SnPb4SeTe4 [Imm2, No. 44]
functional: PET-MAD-S 1.6 (machine-learned potential)
volume: 33.6 Å³/atom

Sr2ZrTiO6 [P4mm]
functional: GGA-PBEsol
volume: 13.1 Å³/atom

ordered NaPt2Se1.5S1.5 [Cm, No. 8]
functional: GGA-PBE
volume: 22.6 Å³/atom

ordered In0.5Al0.5P0.5As0.5 [P3m1, No. 156]
functional: GGA-PBE
volume: 24.9 Å³/atom

ordered Na0.5Li0.5Nb2O5 [C2/m, No. 12]
functional: GGA-PBEsol
volume: 12.1 Å³/atom

Cs2PtF6 [Fm-3m]
functional: LDA
volume: 18.0 Å³/atom

Sn2TiGeO8 [P-1, No. 2]
functional: GGA-PBEsol
volume: 11.0 Å³/atom

MnP-type iron monophosphide [Pnma, No. 62]
functional: PET-OMat-S (machine-learned potential)
remark: not the ground state
volume: 11.3 Å³/atom
experimental value: volume 11.80 Å³/atom (diffraction)